First-principles data

When Cd1 I4 Li2 (space group P-42m) is calculated with HSE, the density is 3.986 g cm⁻³, the average distance from each atom to its closest neighbor is 2.784 Å, the lattice parameter a is 6.489 Å, the lattice parameter c is 6.272 Å and the average of the 4 shortest interatomic distances from the Li site is 2.778 Å.
We ran PBEsol+D3 on antiperovskite Sr3SnO (space group Pm-3m) and found that its calculated band gap E_g is 0.0 eV.
When Al1 Cd4 In1 Si2 Sr2 (space group C2) (in the Sr2Zn4AlInSi2 lattice) is calculated with GGA-PBEsol (remark: without LO-TO splitting), the maximum zone-center phonon frequency (no LO-TO splitting) is 419 1/cm.
We ran revTPSS on Al2 Ga1 In3 Sb6 (space group P31m) and found that its calculated min. direct gap is 0.267 eV.
When Ba1 O9 Sr2 Y4 (space group R3) is calculated with GGA-PBEsol, the volume per atom is 16 Å3/atom.
We ran r²SCAN on Bi1 Ga2 Rh4 Sb1 Ta4 (space group I-4) and found that its hole effective mass (harmonic mean over directions) is 0.820 mₑ.
Measurements on Au1 Ca1 P1 (P63/mmc) find a volume of 20.47 Å³/atom (diffraction). We ran GGA-PBEsol on Au1 Ca1 P1 (space group Cmcm) and found that its volume per atom is 20 Å3/atom.
When Al1 V3 W2 (space group P4/mmm) is calculated with PET-OMat-S (machine-learned potential), the enthalpy of formation is -0.1 eV atom⁻¹.